Simulation summary

compound  space group  system  method  result  lab value
CuMnIn2Te4  I-42m  -  r²SCAN+rVV10  formation energy -0.31 eV/atom  -
Sc6SbTe2  Pnma  -  DFT (r2SCAN)  net spin moment (with spin-orbit coupling) 0.67 μB per formula unit  -
Ti5VC6  C2/m  -  DFT (r2SCAN)  states at the Fermi level 0.22 per eV per atom  -
C9H12N2O7S  P-1  -  r²SCAN+rVV10  hole mass (at 3° from [1−10]) 4.8 m_e  -
SrMg3SiN4  I41/a  -  DFT (r2SCAN)  volume 12.5 Å³/atom  volume 12.40 Å³/atom (293 K, diffraction)
LaY2Sc2  P4/mbm  -  DFT (r2SCAN)  absorption of a small sphere in water (400 to 700 nm) 19 μm²/μm³; absorption of a small sphere in water (700 to 1350 nm) 4.5 μm²/μm³  -
ScTi2AuN  P4/mmm  -  DFT (r2SCAN)  mean Bader basin volume (Sc) 9.9 Å³; mean Bader basin volume (Ti) 10.6 Å³; mean Bader basin volume (Au) 30.9 Å³; mean Bader basin volume (N) 12.1 Å³  -
BiSe2  C2/m  -  r²SCAN+rVV10  formation energy -0.29 eV/atom  -
Mn5W(PO4)6  P1  -  r²SCAN+U  elastic constant (C45) 9.1 GPa; elastic constant (C46) 2.5 GPa; elastic constant (C56) -2.7 GPa  -
Ag2Zn8Ga  C2/m  -  DFT (r2SCAN)  mean Bader charge (Ag) -0.31 e; mean Bader charge (Zn) 0.09 e; mean Bader charge (Ga) -0.13 e  -
Ni6B2As  Immm  -  DFT (r2SCAN)  mean Bader basin volume (Ni) 10.0 Å³; mean Bader basin volume (B) 6.9 Å³; mean Bader basin volume (As) 13.4 Å³  -
CeZnSbO  P4/nmm  121Sb Mössbauer spectrum  DFT (r2SCAN)  isomer shift against InSb (Sb) 0.85 mm/s; quadrupole coupling (Sb) -1.54 mm/s; field gradient Vzz (Sb) 3.51 ×10²¹ V/m²; field gradient's asymmetry (Sb) 0.01  -
Sr2Rh  Pnma  -  DFT (r2SCAN)  field gradient Vzz (Rh) -2.33 ×10²¹ V/m²; field gradient's asymmetry (Rh) 0.79  -
Li3Ca2US6  C2/m  -  DFT (r2SCAN)  sizes of spin moments (with spin-orbit coupling, U) 1.09 μB  -
BiInS2  P2  -  r²SCAN+rVV10  states at Fermi level with spin-orbit coupling 0.23 per eV per atom  -
Sc2HfSb3  I4/mmm  -  r²SCAN+rVV10  bulk modulus 83 GPa  -